Compound	Symmetry	System	Theory	Remark	Result	measured
CrBiO<sub>4</sub>	C2/c, monoclinic	-	r2SCAN	-	net magnetic moment 0.17 μB per atom	-
TaRu<sub>2</sub>Pt	C2/m, monoclinic	-	HSE03	-	volume 14.6 Å³ per atom	-
Al<sub>4</sub>AsS<sub>3</sub>	I4/mmm, tetragonal	[001] axis strained by +3.6%, remaining dimensions unchanged	CHGNet 0.3.0 (machine-learned potential)	-	lowest optical phonon at the zone centre (negative if imaginary) -360.5 cm⁻¹	-
RuBiSe	P2<sub>1</sub>/c, monoclinic	-	r2SCAN	-	calculated smallest direct gap 0.662 eV	-
RbK₄CuO₂Se	P4/mmm, no. 123	-	r2SCAN+D4	-	mean electron effective mass 0.72 electron masses	-
Sn<sub>2</sub>Si<sub>7</sub>Ge	Cm, monoclinic	-	PET-OMAD-S (machine-learned potential)	-	volume 22.8 Å³ per atom	-
GaAl<sub>2</sub>PSb<sub>2</sub>	P3m1, trigonal	-	LDA	-	volume 25.2 Å³ per atom	-
In3Ga2Al2Sb7	I-4m2	-	LDA	-	volume 30.4 Å³ per atom	-
awaruite (Ni<sub>3</sub>Fe)	-	-	HISS	-	calculated band gap 0.00 eV	-
SbP<sub>3</sub>O<sub>4</sub>F<sub>4</sub>	P1, triclinic	same cell size and shape as AsP<sub>3</sub>O<sub>4</sub>F<sub>4</sub>	r2SCAN+D3(BJ)	-	calculated smallest direct gap 4.046 eV	-
Ta<sub>2</sub>WCu	Fm-3m, cubic	-	AM05	-	volume 15.8 Å³ per atom	-
ScZr<sub>3</sub>Al<sub>2</sub>	P-4m2, tetragonal	same cell size and shape as ScZr<sub>3</sub>Sn<sub>2</sub>	HSE03	-	density of states within about 0.2 eV of the Fermi level 0.661 states/eV per atom	-
Mg<sub>6</sub>GeO<sub>8</sub>	Fm-3m, cubic	under 12 GPa pressure	PBEsol+D3(BJ)	-	calculated smallest direct gap 4.790 eV	-
Li<sub>2</sub>MgHgF<sub>6</sub>	R3, rhombohedral	-	PBEsol	-	static dielectric constant 9.5	-
BeHgS₄Zn₂	R3m, #160	-	PBEsol	-	lowest optical phonon at the zone centre (negative if imaginary) 27.85 cm⁻¹	-
GaBNP	P3m1	-	HSE06	-	calculated band gap 1.44 eV	-
Hf<sub>2</sub>MoPd	P4/mmm, tetragonal	-	PBEsol	-	volume 17.6 Å³ per atom	-
TaWS<sub>2</sub>Se<sub>2</sub>	P3m1, trigonal	-	r2SCAN+D3(BJ)	-	lowest optical phonon at the zone centre (negative if imaginary) 21.02 cm⁻¹	-
orthorhombic silver aluminate	-	sheared by +3.6% between the [001] and [010] axes	r2SCAN	-	calculated band gap 1.26 eV	unstrained AgAlO2 (Pna21): band gap = 2.95 eV (powder)
Sr<sub>2</sub>Ir<sub>3</sub>Au	R-3m, rhombohedral	-	PET-OMat-S (machine-learned potential)	-	formation energy -0.31 eV per atom	-
W<sub>2</sub>AuPd<sub>3</sub>	Pmm2, orthorhombic	-	HSE03	-	density of states within about 0.2 eV of the Fermi level 0.439 states/eV per atom	-
MgNb<sub>2</sub>Rh<sub>3</sub>	P4/mmm, tetragonal	-	PET-OMat-S (machine-learned potential)	-	volume 15.8 Å³ per atom	-
moncheite (platinum ditelluride)	-	-	r2SCAN	-	lattice constant a 4.046 Å; density 9.559 g/cm³; mean distance to the nearest neighbour 2.706 Å	a = 4.01, c = 5.201 Å (CdI2 type), density = 10.16 g/cm³ (moncheite)
RbKNaP	F-43m, cubic	-	PBEsol	-	elastic constant C44 2.86 GPa; Poisson's ratio (Hill average) 0.393; longitudinal speed of sound in a polycrystal 3.136 km/s	-
Si5C	P3m1	at 2 GPa	r2SCAN	-	calculated band gap 0.00 eV	-
Mg<sub>2</sub>Hg<sub>2</sub>SSe<sub>3</sub>	P3m1, trigonal	same cell size and shape as Cd<sub>2</sub>Hg<sub>2</sub>SSe<sub>3</sub>	r2SCAN	-	mean distance to the nearest neighbour 2.602 Å; mean distance from the Mg site to its 4 nearest neighbours 2.607 Å	-
CdPbSSe	P3m1, trigonal	-	LDA	without LO-TO splitting	highest zone-center phonon frequency 289 cm⁻¹	-
SiGe9	I-4m2	+1.6% uniaxial strain along [110]	PET-OMAD-S (machine-learned potential)	without LO-TO splitting	highest zone-center phonon frequency 376 cm⁻¹	-
Heusler Co2MnGa	Fm-3m	+4.5% uniaxial strain along [111]	PET-OMat-S (machine-learned potential)	-	energy relative to the unstrained cell 20.73 meV/atom; uniaxial stress, positive in tension 11.87 GPa	-
CsLiI<sub>2</sub>	P4/nmm, tetragonal	[001] axis strained by +3%, remaining dimensions unchanged	PBEsol	-	calculated smallest direct gap 3.818 eV	-
TaTiN	P4/nmm, tetragonal	-	r2SCAN-L	-	density of states within about 0.2 eV of the Fermi level 0.832 states/eV per atom	-
barium antimonate	C2/m, monoclinic	-	HISS	doubtful	hole mass (harmonic mean over directions) 2.702 m_e	-